Simulation summary

With DD-PBE0, we obtain for orthorhombic Sc2RbCl7 (#65) (-1.5% isotropic strain within the (001) plane) a computed E_g (direct) of 4.978 eV.
Calculations on CdZnTe2 (Pmm2) (-2% biaxial strain in the (001) plane) with HSE06 yield a computed E_g of 1.74 eV.
Calculations on hexagonal W3Hf3Ge2Si (#189) (in the unit cell of Ti3W3Ge2Si) with rMS-RPBEl yield a density of states within about 0.2 eV of the Fermi energy of 0.815 states/eV per atom.
Calculations on rhombohedral SnInPdBa (#160) with rev-vdW-DF2 yield an E_form of -0.54 eV per atom.
Calculations on tetragonal Au5YAs (#123) with MACE-MPA-0 (machine-learned potential) yield a bulk modulus B_0 of 80 GPa.
Calculations on trigonal CrW2S4Se2 (#156) with r2SCAN+rVV10 yield a m_e* of 1.43 m₀.
Calculations on rhombohedral SnCdAsSb (#160) (+4.5% [0001] uniaxial strain) with OFR2 yield a V/N of 31.8 Å³ per atom.
With optB88-vdW, we obtain for cubic InNi2 (#227) a V/N of 14.2 Å³ per atom. As measured, InNi2 (P63/mmc) has a volume of 13.56 Å³/atom (diffraction).
With r²SCAN, we obtain for tetragonal NbLaO4 (#88) (+1.5% [001] uniaxial strain) a ΔE vs. the undeformed cell of 1.274 meV/atom and a uniaxial tensile stress (negative in compression) of 1.915 GPa.
With LDA, we obtain for tetragonal BiCuLi2S4 (#121) (remark: doubtful: it includes the strain energy of another functional's geometry) a ΔH_mix relative to Cu3BiS4 (I-42m) and Li3BiS4 (I-42m) of 10.20 meV/atom.
Calculations on Pb5S3Se2 (R-3m) with LDA yield an E_form of -0.60 eV per atom.
Calculations on rhombohedral Mg2AsH (#166) with r²SCAN yield an E_form of -0.28 eV per atom.
Calculations on rhombohedral ZnHf2N (#166) with r²SCAN yield a V/N of 15.4 Å³ per atom.
Calculations on Be6TeO5 (P31m) with GGA-PBEsol yield an E_form of -2.04 eV per atom.
Calculations on trigonal ZrLiRbF6 (#149) with evGW@r2SCAN yield a computed E_g of 12.55 eV.
Calculations on cubic SnAlTa6 (#200) with LDA (remark: doubtful: it includes the strain energy of another functional's geometry) yield an E_form of -0.06 eV per atom.
With r²SCAN, we obtain for Hg2MgZn3S6 (Cm) (+2.25% shear strain between [001] and [010]) a ΔE vs. the undeformed cell of 0.770 meV/atom and a shear stress of 0.496 GPa.
Calculations on tetragonal Mn3Ge (#139) with EV93 (remark: not the ground state) yield a net magnetic moment μ of 1.24 μ_B/atom. Measurements on Mn3Ge (I4/mmm) find a saturation moment per atom of 0.23 μB (D0_22, 298 K, composition Mn3.4Ge).
Calculations on trigonal PtZrHfS6 (#156) with mBEEF (remark: doubtful: it includes the strain energy of another functional's geometry) yield an E_form of -1.26 eV per atom.
Calculations on orthorhombic PdKCsI4 (#47) with GGA-PBEsol yield a m_e* of 0.67 m₀.
With r²SCAN, we obtain for monoclinic GaAl3As2Sb2 (#5) a hole effective mass m_h* harmonically averaged over directions of 0.229 m₀, a highest phonon frequency at q = 0 for the cell used in the calculation of 356.4 cm^-1 and a ΔH_mix relative to Al2AsSb (I-42d) and Ga2AsSb (I-42d) of 2.912 meV/atom.
Calculations on tetragonal RuNbV2 (#123) with PET-OMAD-S (machine-learned potential) yield a V/N of 14.0 Å³ per atom.
With GGA-PBEsol, we obtain for orthorhombic PtMg2O4 (#65) a static k value of 8.6.
With PBEsol+D3(BJ), we obtain for trigonal Cu2NaKSe2 (#164) (-3% isotropic strain within the (0001) plane) a V/N of 19.4 Å³ per atom.
With GGA-PBEsol, we obtain for tetragonal V2ScLuO8 (#82) a calculated density of 5.798 g/cm3, an average nearest-neighbor distance of 1.811 Å, a unit-cell edge length a of 4.896 Å, a c of 10.75 Å and an average distance from the Sc site to its 8 nearest neighbors of 2.234 Å.
Calculations on Sc3Bi2Te (C2/m) with GGA-PBEsol (remark: doubtful: it relaxed to a cell whose proportions differ from the given one's by over 8%) yield a density of states within about 0.4 eV of the Fermi energy of 0.475 states/eV per atom and a highest phonon frequency at q = 0 for the cell used in the calculation of 212.3 cm^-1.
With GGA-PBEsol, we obtain for La4Ni4As2SbP (Imm2) a polycrystalline shear wave velocity of 2.443 km s⁻¹ and a Debye temperature Θ_D from the average sound velocity of 298.2 K.
With MACE-MPA-0 (machine-learned potential), we obtain for tetragonal PtTiCa2O6 (#87) an E_form of -2.47 eV per atom.
Calculations on tetragonal HgCd4Se5 (#119) with PET-OMat-S (machine-learned potential) yield an E_form of -0.54 eV per atom.
Calculations on cubic Cu4AuHf (#216) (at 8 GPa) with r²SCAN yield a computed E_g of 0.00 eV.
With mTASK, we obtain for rhombohedral KBr2Cl (#166) (remark: doubtful) a hole effective mass m_h* harmonically averaged over directions of 2.690 m₀.
With HSE06, we obtain for orthorhombic NbTa (#65) a density of states within about 0.2 eV of the Fermi energy of 1.088 states/eV per atom and an average v_F of 6.758 10⁵ m/s.